Simulation summary

SnReSe$_4$ (P2/m, no. 10) by rev-vdW-DF2 → net magnetic moment 0.1 μB/atom
CeScSi-type GdTiGe, -2% isotropic strain within the (001) plane by DFT (PBEsol) → net magnetic moment 2.8 μB/atom; vs experimental value: unstrained GdTiGe (I4/mmm): saturation moment per atom 2.333 μB (polycrystal, 10 K, saturation magnetisation)
CdMnSe$_2$ (I4$_1$/amd, no. 141) by hybrid DFT (HSE06) → net magnetic moment 0.0 μB/atom
FeCoC$_2$O$_6$ (R$\bar{3}$, no. 148), -1.6% isotropic strain within the (0001) plane by PBE+U → net magnetic moment 0.7 μB/atom
C15 ZrMn2 (Fd-3m) by DFT (PBE) → net magnetic moment 0.5 μB/atom
cubic monostrontium ruthenate by DFT (PBEsol) → net magnetic moment 0.3 μB/atom; vs experimental value: SrRuO3 (orthorhombic distorted perovskite (GdFeO3 type), Pnma): saturation moment per atom 0.28 μB (high-field magnetization)
Fe$_6$InGe$_6$ (P6/mmm, no. 191) by DFT (PBE) → net magnetic moment 0.0 μB/atom
TaReSe$_3$Te (P3m1, no. 156), at p = 3 GPa by SCAN → net magnetic moment 0.0 μB/atom
RuWO$_5$ (I4mm, no. 107) by DFT (r2SCAN) → net magnetic moment 0.2 μB/atom
Fe2RhO4 (Fd-3m) by DFT (r2SCAN) → net magnetic moment 1.4 μB/atom
gadolinium monoantimonide (I4/mmm, no. 139) by DFT (r2SCAN) → net magnetic moment 0.0 μB/atom
YMn₆Sn₄Ge₂ (P6/mmm) by DFT (PBE) → net magnetic moment 0.9 μB/atom; vs experimental value: saturation moment per atom 0.9846 μB (hexagonal, Ge on 2c, single crystal, 1.8 K, DC magnetization)